## GaAl₄As₅ (I4̄, tetragonal), (100) face, film thickness 18.0 Å
HSE06 hybrid DFT results
conduction band minimum below the vacuum level: 4.1 eV

## Zn₂STe (R3m, rhombohedral), (112̄0) face, film thickness 4.0 Å
DFT (PBE) results
conduction band minimum below the vacuum level: 3.0 eV

## vacancy-ordered double perovskite rubidium hexachloropalladate(IV), (111) face, film thickness 22.8 Å
DFT-LDA results
conduction band minimum below the vacuum level: 5.7 eV

## Pb₂SSe (R3m, rhombohedral), (112̄0) face, film thickness 6.3 Å
HSE06@PBE results
conduction band minimum below the vacuum level: 3.9 eV

## molybdenum(IV) telluride (MoTe₂), 2D form
DFT (PBEsol) results
conduction band minimum below the vacuum level: 3.7 eV

## GaAlO₃ (R3c, rhombohedral), (112̄0) face, film thickness 7.3 Å
PBE+D3 results
conduction band minimum below the vacuum level: 4.7 eV

## potassium fluoride (KF) (Fm3̄m, cubic), (001) face, film thickness 5.4 Å
PBE0@PBE results
conduction band minimum below the vacuum level: 0.5 eV

## 4H-germanium, (0001) face, 19.7 Å thick hydrogen-passivated film
r2SCAN meta-GGA results
conduction band minimum below the vacuum level: 4.0 eV

## dithallium oxide (Tl₂O) (R3̄m, rhombohedral), 2D form, 1 monolayer
PBEsol+D3(BJ) results
conduction band minimum below the vacuum level: 3.8 eV

## In₂AlAs₂Sb (Imm2, orthorhombic), (100) face, film thickness 8.7 Å
DFT (PBE) results
conduction band minimum below the vacuum level: 4.0 eV

## rhombohedral germanium(II) selenide, 2D form, thickness of 2 layers
DFT-LDA results
remark: doubtful
conduction band minimum below the vacuum level: 4.8 eV
measured: GeSe (Pnma): electron affinity 4.27 eV (ionisation energy less the band gap)

## InGaPSb (R3m, rhombohedral), (112̄0) face, film thickness 8.6 Å
DFT (PBE) results
conduction band minimum below the vacuum level: 3.9 eV

## Ga₂SeS (P6₃mc, hexagonal), 2D form, 1 monolayer
PBE+D3 results
remark: doubtful
conduction band minimum below the vacuum level: 3.3 eV

## 2H-WSSe (P6₃mc, hexagonal), 2D form, thickness of 2 layers
HSE06 hybrid DFT results
remark: doubtful
conduction band minimum below the vacuum level: 3.1 eV

## wurtzite magnesium monoxide (P6₃mc, hexagonal), (101̄0) face, film thickness 14.3 Å
HSE03 results
conduction band minimum below the vacuum level: 2.3 eV
measured: MgO (Fm-3m): electron affinity 0.85 eV

## yttrium sesquioxide (Y₂O₃) (Pccn, orthorhombic), (010) face, film thickness 18.2 Å
r2SCAN meta-GGA results
conduction band minimum below the vacuum level: 1.5 eV
measured: Y2O3 (Ia-3): electron affinity 1.84 eV

## HfSiC₂ (R3m, rhombohedral), (112̄0) face, film thickness 9.9 Å
rev-vdW-DF2 results
conduction band minimum below the vacuum level: 3.1 eV

## SnPbGe₂ (P3m1, trigonal), (112̄0) face, film thickness 8.9 Å
DFT (PBE) results
conduction band minimum below the vacuum level: 4.2 eV

## strontium dichloride (SrCl₂), (010) slab, t ≈ 13 Å, outermost Cl atoms replaced with Br
HSE06 hybrid DFT results
conduction band minimum below the vacuum level: 2.3 eV

## In3P2Sb (I-4m2), (100) surface, 10.8 Å film
HSE06 hybrid DFT results
conduction band minimum below the vacuum level: 3.8 eV

## ZrSnS₄ (C2/m, monoclinic), 2D form, 1 monolayer
DFT-LDA results
conduction band minimum below the vacuum level: 6.5 eV

## silicon(IV) sulfide (SiS₂) (Pa3̄, cubic), (001) face, film thickness 8.5 Å
PW91 results
remark: doubtful: the cells may differ in a second way, such as a distortion that only some of them made, so their differences needn't come from the stated change
conduction band minimum below the vacuum level: 3.8 eV

## Al₂GeSiO₇ (Cm, monoclinic), (010) face, film thickness 7.8 Å
r2SCAN meta-GGA results
conduction band minimum below the vacuum level: 4.0 eV

## aurous bromide (AuBr) (P4₂/ncm, tetragonal), 2D form, 1 monolayer
PBE+D3(BJ) results
conduction band minimum below the vacuum level: 3.4 eV

## SnSi₂Ge₃ (Imm2, orthorhombic), (010) face, 12.1 Å thick hydrogen-passivated film
DFT (PBEsol) results
conduction band minimum below the vacuum level: 3.6 eV

## SnSSe (P2/m, monoclinic), 2D form, thickness of 2 layers
PBE+D3(BJ) results
conduction band minimum below the vacuum level: 5.3 eV

## HfTiO4 (P2/c), (001) surface, 5.1 Å film
HSE06 hybrid DFT results
conduction band minimum below the vacuum level: 2.7 eV

## NaSbSeTe (R3m, rhombohedral), (112̄0) face, film thickness 8.4 Å
PBE+D3(BJ) results
conduction band minimum below the vacuum level: 3.5 eV

## ZrTiP2Cl2 (Pm), sheet, 3 layers
r2SCAN+D3(BJ) results
remark: doubtful
conduction band minimum below the vacuum level: 5.8 eV

## zinc-blende magnesium selenide, (110) face, film thickness 8.4 Å
rSCAN results
conduction band minimum below the vacuum level: 3.2 eV

## InGa5Te6 (Cm), sheet, 1 layer
PBE+D3(BJ) results
conduction band minimum below the vacuum level: 3.8 eV

## Sc3InAlN5 (Imm2), (010) surface, 4.5 Å film
DFT (PBE) results
conduction band minimum below the vacuum level: 2.5 eV